According to r2SCAN+rVV10, AgLuTe2 (space group P-3m1) has a volume per atom of 27.4 Å^3/atom.
At the r²SCAN level, ZrTa2Ru2 (space group Cmcm) shows a volume per atom of 16.8 Å^3/atom.
At the r²SCAN level, UCr2Rb3S6 (space group C2/m) shows a volume per atom of 24.0 Å^3/atom.
At the r²SCAN level, PdNi3Cr (space group P-1) shows a volume per atom of 12.0 Å^3/atom.
At the r2SCAN+rVV10 level, InAgTe2 (space group R3m) shows a volume per atom of 33.6 Å^3/atom. As measured, InAgTe2 (I-42d) has a volume of 33.02 Å³/atom (diffraction).
At the r²SCAN level, OsBa3NaO6 (space group R-3c) shows a volume per atom of 16.1 Å^3/atom.
At the r²SCAN level, In2Y2Ba (space group P4/mbm) shows a volume per atom of 31.0 Å^3/atom.
At the r²SCAN level, PON (space group Cc) shows a volume per atom of 11.3 Å^3/atom.
At the r2SCAN+rVV10 level, In2SbAs (space group P-4m2) shows a volume per atom of 31.3 Å^3/atom.
At the r²SCAN level, Ni15ZnSi4 (space group P4/mmm) shows a volume per atom of 10.5 Å^3/atom.
According to r²SCAN, AlV7 (space group R-3m) has a volume per atom of 13.6 Å^3/atom.
At the r²SCAN level, Ni2AgGa2 (space group P4/mbm) shows a volume per atom of 13.3 Å^3/atom.
At the r2SCAN+U level, Fe4OF7 (space group P21) shows a volume per atom of 11.9 Å^3/atom.
According to r2SCAN+rVV10, AlAuSe2 (space group P2_1/m) has a volume per atom of 25.8 Å^3/atom.
According to r²SCAN, FeAsS (space group Pmn2_1) has a volume per atom of 14.7 Å^3/atom. Measurements on FeAsS (P-1) find a volume of 14.54 Å³/atom (diffraction).
According to r²SCAN, MoGdC2 (space group Pnma) has a volume per atom of 13.3 Å^3/atom.
According to r²SCAN, La3PuS4 (space group C2/m) has a volume per atom of 24.8 Å^3/atom.
At the r²SCAN level, Pd5RhSc4 (space group C2/m) shows a volume per atom of 16.7 Å^3/atom.
At the r²SCAN level, SnAu3Sr2 (space group Pmm2) shows a volume per atom of 26.3 Å^3/atom.
At the r²SCAN level, InBaF5 (space group P2_12_12_1) shows a volume per atom of 14.2 Å^3/atom.
According to r2SCAN+U+rVV10, Mn2RbCsBr6 (space group C2/c) has a volume per atom of 38.1 Å^3/atom.
According to r²SCAN, Cr3NaSe3 (space group P6_3/m) has a volume per atom of 20.8 Å^3/atom.
According to r²SCAN, AgMg2BaSi (space group I4mm) has a volume per atom of 25.2 Å^3/atom.
According to r²SCAN, InPd2Ba3 (space group P2_1/c) has a volume per atom of 35.5 Å^3/atom.